[r²SCAN+D4] VNCl4 (space group P-1): volume = 23.0 Å³ per atom
[DFT (r2SCAN)] lithium titanium silicate (space group Pmn2_1, orthorhombic): volume = 10.1 Å³ per atom
[r²SCAN+rVV10] beryllium metaphosphate (space group P1, triclinic): volume = 13.2 Å³ per atom [measured: BeP2O6 (P21/c): volume = 11.51 Å³/atom (diffraction)]
[DFT (r2SCAN)] NbRh (space group P4/mmm): volume = 15.6 Å³ per atom [measured: volume = 15.38 Å³/atom (diffraction)]
[DFT (r2SCAN)] Na2PdGa (space group P63/mmc): volume = 21.8 Å³ per atom
[r²SCAN+rVV10] Na7InS3 (space group I4/mmm): volume = 23.3 Å³ per atom
[r²SCAN+rVV10] KCs2Sb (space group P6_3/mmc, hexagonal): volume = 49.3 Å³ per atom
[DFT (r2SCAN)] Sc2LiNaO4 (space group R-3m, rhombohedral): volume = 10.9 Å³ per atom
[r²SCAN+rVV10] CuBr2Cl5 (space group P2_1/m, monoclinic): volume = 27.3 Å³ per atom
[DFT (r2SCAN)] AlEr2Ge2 (space group P4/mbm, tetragonal): volume = 20.3 Å³ per atom
[r²SCAN+rVV10] defect chalcopyrite manganese gallium selenide: volume = 24.6 Å³ per atom [measured: volume = 24.76 Å³/atom (diffraction)]
[r²SCAN+rVV10] HfKF5 (space group C222_1, orthorhombic): volume = 18.1 Å³ per atom
[r²SCAN+rVV10] AlGaSe3 (space group Cc, monoclinic): volume = 24.8 Å³ per atom
[DFT (r2SCAN)] Ga2Li (space group Pmma, orthorhombic): volume = 16.8 Å³ per atom
[DFT-PBEsol] InAuZr2 (space group I4/mmm, tetragonal): volume = 19.9 Å³ per atom
[DFT (r2SCAN)] SnRhMgLi (space group F-43m, cubic): volume = 16.2 Å³ per atom